Computed values

| crystal | space group | system | method | remark | result | experiment |
|---|---|---|---|---|---|---|
| tin silicide SnSi₁₃ | R3, #146 | - | DFT (r2SCAN) | - | elastic stiffness constant C13 40.51 GPa; elastic stiffness constant C33 193.5 GPa; elastic stiffness constant C44 58.18 GPa; VRH Poisson's ratio 0.216; hardness (Vickers, empirical estimate) 9.656 GPa; speed of sound (longitudinal, polycrystalline) 8.039 km s⁻¹ | - |
| Cu6AlGa | Pmm2 | at 5 GPa | r²SCAN+D3(BJ) | - | density of states N(E) averaged over approximately EF ± 0.2 eV 0.288 states/eV per atom | - |
| trigonal Se | P3₂21, #154 | - | PBEsol+D3 | - | theoretical Eg 0.22 eV | band gap 1.85 eV (300 K) |
| Al₂Ga₂PAs₃ | Cm, #8 | - | PBE+D3 | doubtful: it includes the strain energy of another functional's geometry | E_f -0.43 eV atom⁻¹ | - |
| zirconium platinum sulfide ZrPtS₄ | C2/m, #12 | +0.8% strain applied along the [001] axis | PET-OMAD-S+D3(BJ) (machine-learned potential) | - | strain energy 0.312 meV/atom; uniaxial stress (tension positive) 0.736 GPa | - |
| VGe2Sb | P3m1 | at 6 GPa | r²SCAN+D3(BJ) | - | mean atomic volume 20.4 Å³ per atom | - |
| 4H-ZnS | - | +0.8% biaxial strain parallel to (0001) | Stillinger-Weber (force field) | - | mean atomic volume 19.9 Å³ per atom | unstrained ZnS (4-layer polytype, P63mc): volume 19.81 Å³/atom (diffraction) |
| ordered Ti₀.₅Zr₀.₅O₂ | Cmmm, #65 | - | DFT (r2SCAN) | - | mean atomic volume 11.7 Å³ per atom | - |
| vanadium sulfide VS₂ | - | nanosheet, +1.5% in-plane uniaxial strain perpendicular to the shortest lattice vector | PET-OMat-S (machine-learned potential) | - | strain energy 1.670 meV/atom; uniaxial stress as force per unit width (positive for tension) 1.156 N/m | - |
| ordered In₀.₅Ga₀.₅P | P3m1, #156 | +1% strain applied along the [11-20] axis | MS2 | - | theoretical minimum direct band gap 1.051 eV | unstrained In0.5Ga0.5P (alloy, F-43m): band gap 1.9 eV (298 K, direct, random alloy (disordered Ga/In)) |
| tetradymite-type Sb2SeTe2 | R-3m | - | PET-OMat-S+D3(BJ) (machine-learned potential) | - | min. optical phonon freq. at Γ (imag. as negative) 44.36 cm^-1 | - |
| Ni₃CdGe₄Se₈ | Pm, #6 | - | PW91 | - | density of states N(E) averaged over approximately EF ± 0.4 eV 0.579 states/eV per atom | - |
| InAlPAs | Pm, #6 | - | DFT (r2SCAN) | - | a-axis length 7.085 Å; cell parameter along the b axis 4.085 Å; cell parameter along the c axis 10.02 Å; calculated density 4.253 g/cm3; mean nearest-neighbor separation 2.459 Å; β (conventional cell) 90.08 deg | - |
| HfGe₄SiN₈ | R3m, #160 | - | DFT (PBE) | - | mean atomic volume 10.8 Å³ per atom | - |
| In3GaSe3S | - | sheet, -1.2% biaxial strain in its plane | HSE06@PBE | - | theoretical minimum direct band gap 2.542 eV | - |
| Ga-In-Bi compound Ga₂InBi₃ | P-3m1, #164 | - | PET-OMat-S (machine-learned potential) | - | bulk modulus B0 41 GPa | - |